Formula; Space group; Case; experimental value; Method; Calculated E_g [eV]
monoclinic HfVSi2O7; C2; at 4.5 gigapascals; -; HISS; 4.33
cubic NbFe2In; Fm-3m; biaxially strained by -1% in the (110) plane; -; PBEsol; 0.00
rhombohedral BaMgCu2; R-3m; lattice fixed to that of BaMgAu2; -; r²SCAN; 0.00
cubic Ti3AuN; Pm-3m; biaxially strained by +3% in the (001) plane; -; LDA; 0.00
monoclinic scandium tantalate (ScTaO4); P2/c; lattice fixed to that of ScBiO4; -; HSE06; 5.37
monoclinic LiSeSbS; Pm; -; -; LDA; 0.00
rhombohedral Cd2Be3S3Se2; R3m; -; -; HSE06; 2.04
monoclinic In3Al3P5Sb; Cm; -; -; vdW-DF3-opt1; 0.76
orthorhombic GaAl2Sb3; Imm2; -; -; HSE06; 1.41
monoclinic NaICl2; C2/c; -; -; HSE06; 2.78
hexagonal Ta2GeC; P6_3/mmc; -; -; HSE06; 0.00
BaBi2ZrO6; R-3; at 3 GPa; -; HISS+SOC; 3.96
monoclinic InGa3N4; Cm; -; InGa3N4 (alloy, P63mc): band gap 2.55 eV (film, 105 nm, 295 K, optical transmission); HSE06; 2.19
monoclinic RbKO2; C2/c; -; -; LDA; 1.96
hexagonal CaRh3Ga2; P6/mmm; lattice fixed to that of LaRh3Ga2; -; HISS+SOC; 0.00
orthorhombic MoAu; Pmmn; lattice fixed to that of TaAu; -; rSCAN; 0.00